First-principles data

We ran PBEsol+D3 on nevskite (BiSe) (P-3m1) and found that its volume is 29 Å^3/atom. Experiment gives BiSe (Fm-3m) a volume of 26.87 Å³/atom (diffraction).
We ran BLYP on wolframite-type ScTaO4 (P2/c) (-4.5% biaxial strain in the (001) plane, other dimensions held) and found that its calculated band-gap energy is 4.0 eV.
When tetragonal BaCaTi₂O₆ (P4mm) (+3% biaxial strain in the (001) plane) is calculated with DFT-PBE, the mean in-plane stress σ∥ (positive = tensile) is 4.931 GPa.
We ran PET-OMAD-S (machine-learned potential) on 2H-CuGaO2 (P63/mmc) (-1% biaxial strain in the (0001) plane) and found that its frequency of the lowest Γ-point optical mode (negative values denote imaginary frequencies) is 47.74 cm⁻¹.
When cubic CsPbBr3 (Pm-3m) (+1.5% biaxial strain in the (001) plane, other dimensions held) is calculated with DFT (LDA), the mean nearest-neighbour distance is 3.156 Å, the minimum first-shell distance around Cs is 4.122 Å and the first-shell Cs bond distance (max.) is 4.153 Å.
When rhombohedral NaBiTe₂ (R3m) is calculated with PET-OMat-S (machine-learned potential) (remark: doubtful: it relaxed to a cell whose proportions differ from the given one's by over 8%), the VRH shear modulus G is 2.89 GPa, the Young's modulus E in the Hill approximation is 8.15 GPa, the elastic tensor component C11 is 28.67 GPa, the elastic tensor component C12 is 25.98 GPa, the elastic tensor component C13 is 6.71 GPa and the elastic tensor component C33 is 17.83 GPa.
When trigonal Ag₅Pb₂O₆ (P-31m) (-1.5% biaxial strain in the (11-20) plane, other dimensions held) is calculated with PET-OMat-S (machine-learned potential), the ΔE vs. the undeformed cell is 4.941 meV/atom and the mean in-plane stress σ∥ (positive = tensile) is -3.434 GPa.
We ran PBE+D3(BJ) on monoclinic RbAlPBr (Cc) (+1.5% biaxial strain in the (100) plane) and found that its volume is 31 Å^3/atom.
When rhombohedral KLiTaNbO₆ (R3) is calculated with PW91, the volume is 13 Å^3/atom.
We ran DFT-PBEsol on tetragonal La₂NiTiO₆ (P4/mmm) (at 6 GPa) and found that its N(E) within ~0.2 eV of EF is 0.192 states/eV per atom, its spin polarisation near the Fermi level is 6.10 % and its highest spin magnetic moment among all atomic sites is 0.273 Bohr magnetons. When La2NiTiO6 (P21/c) at ambient pressure is measured, the ordered moment is 2.05 μB (for Ni, 1.5 K, neutron powder diffraction).
When rock-salt LiCl (Fm-3m) is calculated with revPBE (remark: without LO-TO splitting), the highest-frequency Γ mode without LO–TO splitting is 144 cm⁻¹. In experiments on LiCl (Fm-3m), the highest zone-centre phonon is 201 cm⁻¹ (film, far-infrared transmission).
When GaAs is calculated with WC, the volume is 23 Å^3/atom. Measurements on GaAs (F-43m) find a volume of 22.59 Å³/atom (diffraction).
When tetragonal Ti₃Pt₃Ge₂Si (I-4m2) (+4.5% biaxial strain in the (001) plane) is calculated with DFT-PBE, the me* is 0.46 m₀.
We ran rev-vdW-DF2 on cubic Ba₂ZrSnO₆ (Fm-3m) (+3.6% shear strain between [001] and [110]) (remark: doubtful) and found that its hole conductivity effective mass (directional harmonic mean) is 1.236 m₀.
We ran DFT (LDA) on rhombohedral Al4C3 (R-3m) (+1% uniaxial strain along [0001]) and found that its calculated band-gap energy is 1.3 eV. In experiments on unstrained Al4C3 (R-3m), the band gap is 3.0 eV (approximate value).
We ran DFT-PBE on monoclinic La₃TiO₆ (Pm) and found that its volume is 15 Å^3/atom.
We ran r2SCAN0 on monoclinic GeSi₂O₆ (C2) and found that its calculated smallest valence-to-conduction band gap at the same k-point is 8.079 eV.
We ran DFT-PBEsol on a sheet of ZrMoS4 and found that its N(E) within ~0.2 eV of EF is 0.604 states/eV per atom.
When AuAgO8Br2 (R3m) (at 1.5 GPa) is calculated with r2SCAN+D3(BJ), the calculated band-gap energy is 0.5 eV.
When tetragonal Ba₂CuTeO₆ (I4/mmm) is calculated with r2SCAN+rVV10, the magnetization M is 0.1 μ_B/atom.
When monoclinic GaSn₂ (P2) is calculated with DFT-PBEsol, the calculated density is 7.037 g/cc, the mean nearest-neighbour distance is 2.875 Å, the a-axis lattice constant is 3.103 Å, the unit cell dimension b is 22.18 Å, the lattice parameter c is 4.477 Å and the interaxial angle β in the conventional cell is 109.8 degrees.
We ran DFT-r2SCAN on Li2SnF6 (P-31m) and found that its volume is 11 Å^3/atom.
When SnGeO4 (Cmmm) (+2% biaxial strain in the (001) plane) is calculated with PET-OMat-S (machine-learned potential), the frequency of the lowest Γ-point optical mode (negative values denote imaginary frequencies) is 106.3 cm⁻¹.
When Mn4Ni3Pd (Im-3m) is calculated with WC, the N(E) within ~0.4 eV of EF is 0.753 states/eV per atom and the highest spin magnetic moment among all atomic sites is 3.438 Bohr magnetons.
When monoclinic WMoSi₄ (P2) is calculated with LAK, the volume is 13 Å^3/atom.
We ran DFT-PBEsol on In4S (P-421c) and found that its a-axis lattice constant is 6.126 Å, its calculated density is 6.693 g/cc and its mean nearest-neighbour distance is 2.873 Å.
When tetragonal CoNi₄Si₁₀ (I4/mmm) (-1% biaxial strain in the (001) plane) is calculated with PET-OMat-S (machine-learned potential), the volume is 13 Å^3/atom.
When tetragonal Pb₄HgSe₅ (I4/mmm) is calculated with GFN1-xTB (tight binding), the VRH shear modulus G is 40.37 GPa, the Young's modulus E in the Hill approximation is 105.0 GPa, the elastic tensor component C11 is 144.3 GPa, the elastic tensor component C12 is 108.2 GPa, the elastic tensor component C13 is 11.02 GPa and the elastic tensor component C33 is 240.6 GPa.
When hexagonal ScIn₂P₂As (P-6m2) (at 4.5 GPa) is calculated with optB88-vdW, the N(E) within ~0.2 eV of EF is 0.235 states/eV per atom.
We ran DFT-r2SCAN on AgLiTa2S6 (Cmmm) (at 4.5 GPa) and found that its first-shell Ta bond distance (max.) is 2.411 Å and its (V − V0)/V0 is -4.832 %.
We ran HSE06@PBE on a sheet of SnGeBi₄Te₈ and found that its calculated smallest valence-to-conduction band gap at the same k-point is 0.805 eV.
When NiAs-type PtPb (on the lattice of PtSn) is calculated with DFT (LDA), the calculated band-gap energy is 0.0 eV.